## HfMnRu<sub>2</sub> (space group P4/mmm, #123)
optB86b-vdW results
calculated band gap: 0.00 eV

## Sr<sub>3</sub>Ga<sub>3</sub>Ge<sub>2</sub>SbO<sub>14</sub> (space group P321, #150), +1.5% biaxial strain in the (0001) plane
evGW@r2SCAN results
calculated band gap: 6.13 eV

## Cu2Sb-type MnAlGe (space group P4/nmm), +2% uniaxial strain along [001]
PBEsol+DMFT results
calculated band gap: 0.00 eV
measured: unstrained MnAlGe (P4/nmm): band gap = 0 eV (metallic, no gap)

## ordered In<sub>0.2</sub>Al<sub>0.8</sub>Sb (space group I-4m2, #119)
HSE06 results
calculated band gap: 1.69 eV